We ran LDA on Cu$_{2}$AuIn$_{2}$ (P3m1, #156) and found that its electronic DOS in a window of about ±0.2 eV centered on the Fermi energy is 0.256 states/eV per atom.
In experiments on Si3N4 (P63/m), the volume is 10.39 Å³/atom (200 K, diffraction). When gamma-Si3N4 (Fd-3m) is calculated with PET-MAD-S 1.6 (machine-learned potential), the atomic volume is 8 Å³/atom.